Crystal, Symmetry, Case, Theory, Volume [Å³/atom], experiment
CdMgCa₂Sr₂P₄, "Cm, #8", uniaxially strained by -1% along [100], DFT-PBEsol, 24, -
cuprokalininite (Cr₂CuS₄), -, input structure in space group I41/amd, DFT-PBEsol, 16, volume = 16.88 Å³/atom (diffraction)
Al₂CuMo, "P4/mmm, #123", biaxially strained by -1.2% in the (100) plane, rSCAN, 14, -
Mo₅Ti₃, "P4/mmm, #123", biaxially strained by -1.2% in the (110) plane, EAM (force field), 16, -
Ca2SnO4, Pbam, +3% biaxial strain in the (010) plane, hybrid DFT (HSE06), 13, unstrained Ca2SnO4 (Pbam): volume = 13.02 Å³/atom (diffraction)
ZrIn6, Fm-3m, -, DFT (LDA), 24, -
Hf3CN2, C2/m, C2/m order with 44% unlike pairs, PET-OMat-S (machine-learned potential), 12, -
TiLa₃Sb₅, "P6₃/mcm, #193", uniaxially strained by -1% along [11-20], PET-OMAD-S (machine-learned potential), 27, -
Cu₄AgPt₃, "P2/m, #10", -, EAM (force field), 13, -
InNbO4, P2/c, +0.8% uniaxial strain along [100], MACE-MPA-0 (machine-learned potential), 13, unstrained InNbO4 (P2/c): volume = 11.96 Å³/atom (diffraction)
Mn₆CrTi₅, "Immm, #71", -, MACE-MPA-0 (machine-learned potential), 13, -
GaNb₄C₃, "P6₃/mmc, #194", -, PET-OMAD-S (machine-learned potential), 13, -
Pt₂RhIr₃, "P3m1, #156", -, MACE-MPA-0 (machine-learned potential), 15, -
B2 SrSe, -, -, WC, 27, SrSe (Fm-3m): volume = 30.23 Å³/atom (diffraction)
SnSc₆Te₄S, "C2/m, #12", -, hybrid DFT (HSE06), 24, -
MgZn5Se2Te4, P3m1, +2.4% biaxial strain in the (0001) plane, DFT-PBEsol, 28, -